First-principles data

r2SCAN run on SiB4As3 (211) surface in No. 215 finished: γ_surf = 1.56 J m⁻²
r2SCAN with independent particles and HSE06's gap run on W15Te6Se10S14 in No. 8 finished: spread in the absorption edge across light polarizations = 0.38 eV, high-frequency dielectric constant ε_∞ in the independent-particle approximation = 12.57, theoretical maximum solar cell efficiency for a film 500 nm thick = 7.5 %, abs. coeff. (589 nm) = 0.96 per μm
r2SCAN+rVV10 run on MgZn3Sb4 in P21 finished: modulus of rigidity (G) = 29 GPa, elastic modulus (E) = 73 GPa
r2SCAN run on Ti5C4H in C2/m finished: formation energy from the elements = -0.95 eV/atom
r2SCAN run on BiMg2GaO6 in R3 finished: bulk modulus K = 164 GPa
r2SCAN+U run on MgNiO2 in No. 227, temperature: 300 finished: r2SCAN+U BTE 4ph share of heat-carrying phonon scattering at T = 300 K = 3.7 %, mean free path at which the normalized cumulative κ_ph reaches 0.5 at 300 K in r²SCAN+U BTE calculations = 127.4 nm, r2SCAN+U isotope effect P = κ_pure/κ_nat − 1 on the lattice thermal conductivity at 300 K = 3.7 %
r2SCAN+rVV10, for the best-conducting or the mean polarisation run on Ag3O in No. 162 finished: interband onset energy (interband ε₂ = 1, best-conducting or average polarisation) = 0.34 eV
ensemble Monte Carlo (on r2SCAN's valleys corrected by HSE06) run on Mg7SiN6 in Ibam finished: relative decrease in electron velocity between the peak-velocity field and twice that field at 600 K = 29 %, electron peak velocity v_peak at 600 K = 2.06 10⁷ cm/s, field required for 90% of maximum electron velocity at 600 K = 300 kV/cm, electron mobility parallel to the electric field at 600 K (Monte Carlo) = 98 cm²/Vs, electric field at peak electron drift velocity at 600 K = 420 kV/cm, average carrier energy for electrons at 600 K under a 100 kV/cm applied field = 0.097 eV
r2SCAN run on CaGeN2 (010) surface in No. 29 finished: ionization potential (IP) = 2.85 eV
r2SCAN run on Ag2Cd2GaAsTe6 (010) surface in No. 8 finished: γ_surf = 0.18 J m⁻²
r2SCAN run on Pb4Cu2Se3S2 in P-3m1 finished: ρ_calc = 7.71 g/cc, signed distance to the hull of all other phases (positive above) = 62 meV per atom, cohesive energy (E_coh) = 3.44 eV/atom
r2SCANh run on Be2ZnAs2 in No. 113 finished: atomic volume = 15.7 Å³ per atom
HSE06 run on PbAs2O6 in No. 193 finished: calculated electronic band gap = 3.96 eV
PBEsol run on Be12BC5 in No. 164 finished: ρ_calc = 2.41 g/cc, signed distance to the hull of all other phases (positive above) = 30 meV per atom, density of states at the Fermi energy = 0.06 per eV per atom
r2SCAN run on Cu2Al2Te3Se in Fmm2 finished: high-frequency dielectric constant ε_∞ (r2SCAN) = 8.18
r2SCAN, harmonic run on Mg13O12(O2) in No. 148 finished: lowest Γ-point optical phonon frequency (r2SCAN, negative if imaginary) = 224 cm-1, highest Γ-point phonon frequency without LO-TO splitting (r2SCAN) = 1086 cm-1, ω_min at cell-doubling q-points (r2SCAN, negative if imaginary) = 133 cm-1, largest imaginary phonon frequency (r2SCAN, given as negative, 0 if none) = 0 cm-1, highest frequency in the r²SCAN phonon dispersion = 1086 cm-1, ⟨ω_ph⟩ (r2SCAN) = 394 cm-1
r2SCAN run on silicon phosphide in No. 87, temperature: 300, carriers: holes, doping: 19 finished: thermoelectric power factor (PF) anisotropy ratio, best/worst axis, with hole doping optimized for the best axis (AMSET, T = 300 K) = 4.6, peak p-type ZT at 300 K with an assumed lattice thermal conductivity = 0.41, valence-band deformation potential = 1.7 eV, high-frequency dielectric constant used as input to AMSET = 9.0, zero-frequency dielectric constant ε(0) given to AMSET = 10.1
r2SCAN+U run on TiV2O7 in No. 14 finished: ρ_calc = 2.84 g/cc, signed distance to the hull of all other phases (positive above) = 28 meV per atom
vdW-DF-cx run on BiRe4S8Br2 in P-1 finished: net magnetization = 0.00 Bohr magnetons per atom
r2SCAN+rVV10 run on InRhS3 in R3c finished: bulk modulus K = 112 GPa
r2SCAN+rVV10 run on BiInSnGeTe6 in P-3 finished: formation energy from the elements = -0.23 eV/atom
r2SCAN run on WOsB4 in No. 187 finished: net magnetization = 0.00 Bohr magnetons per atom
r2SCAN+U run on beta-MgMoO4 in C2/m finished: atomic volume = 13.4 Å³ per atom [expt.: volume 13.23 Å³/atom (293 K, diffraction)]
r2SCAN run on A15 Mo3Ge finished: Fermi velocity (RMS average) = 6.32 10⁵ m/s, a-axis plasma frequency = 5.77 eV, plasma frequency along the b axis = 5.77 eV, plasma energy along the c direction = 5.77 eV